NiAs-type SnCu [P6_3/mmc], +1% (0001) biaxial strain
functional: r2SCAN
volume: 18.8 Å³ per atom
experiment: unstrained SnCu (P63/mmc): volume 19.33 Å³/atom (diffraction)

ScHgZnAl [F-43m]
functional: r2SCAN
density: 7.740 g/cm³
mean distance to the nearest neighbour: 2.866 Å
lattice constant a: 6.619 Å
mean distance from the Hg site to its 8 nearest neighbours: 2.866 Å

ordered Mg0.75Zn0.25GeAs2 [P1]
functional: PET-OMat-S (machine-learned potential)
bulk modulus: 52 GPa

MgZnSi2Sb3P [P1]
functional: HSE06
lattice constant a: 5.995 Å
lattice constant b: 6.092 Å
lattice constant c: 7.114 Å
density: 4.279 g/cm³
mean distance to the nearest neighbour: 2.440 Å
shortest distance from Si to its first shell of neighbours: 2.279 Å

Ga5As3Se3 [Pmm2]
functional: r2SCAN
remark: without LO-TO splitting
highest zone-center phonon: 286 cm⁻¹

BaRhGa3 [I4mm]
functional: PBEsol
phonon-limited resistivity at 300 K: 33.3 μΩ cm

Sc3LiAl2 [P4/mmm]
functional: LDA
formation energy: -0.29 eV per atom

Ru3Mo3N4 [P4mm]
functional: HSE06
remark: doubtful
volume: 11.2 Å³ per atom

PdNi2Al [P4/mmm]
functional: BLYP
volume: 13.2 Å³ per atom

CdTe, under 1 GPa
functional: AM05
volume: 34.3 Å³ per atom
experiment: CdTe (F-43m) at ambient pressure: volume 34.01 Å³/atom (diffraction)

Mg2CdO3 [Immm]
functional: PBEsol
computed band gap: 0.32 eV

Cd3Mg4S6Se [R3m]
functional: PET-MAD-S 1.6 (machine-learned potential)
remark: without LO-TO splitting
highest zone-center phonon: 397 cm⁻¹

ordered Cd0.25Zn0.75Se [P-4m2], ε_biax = +1.5% in the (110) plane, all other strains zero
functional: HSE06
lowest optical phonon at the zone centre (negative if imaginary): 48.59 cm⁻¹

AgZn2AlO4 [I-42m]
functional: RPA@r2SCAN
formation energy: -1.89 eV per atom

LiO [P-6m2]
functional: r2SCAN
volume: 8.1 Å³ per atom
experiment: LiO (P63/mmc): volume 8.47 Å³/atom (diffraction)

ordered Bi2S2.5Te0.5 [C2/m]
functional: HSE03
computed smallest direct gap: 1.055 eV

Ni8Sn [I4/mmm], -1.5% biaxial strain in the (001) plane
functional: HSE03
remark: doubtful
volume: 11.9 Å³ per atom

CuAl2AsS2 [I-4m2]
functional: PBEsol
volume: 19.6 Å³ per atom

TmBi2O4Br [P4/mmm], +0.75% (001) biaxial strain
functional: r2SCAN
magnetic moment: 0.25 μB per atom

Sc2Te2Se [Cc]
functional: HSE06
mean distance from Se to its 4 nearest neighbours: 2.761 Å
mean distance from Te to its 4 nearest neighbours: 2.901 Å

NbRuCo2 [P4/mmm], at the lattice parameters of VRuCo2
functional: r2SCAN
density of states within about 0.2 eV of the Fermi level: 0.807 states/eV per atom
mean Fermi velocity: 3.930 10⁵ m/s
largest spin moment on one atom: 0.000 μB

Zr2MoPt [Fm-3m]
functional: r2SCAN
lowest optical phonon at the zone centre (negative if imaginary): 145.4 cm⁻¹

Mn3ZnS2Te2 [R3m]
functional: HSE06
remark: not the ground state
computed band gap: 1.09 eV

orthorhombic NiGe
functional: WC
density of states within about 0.2 eV of the Fermi level: 0.328 states/eV per atom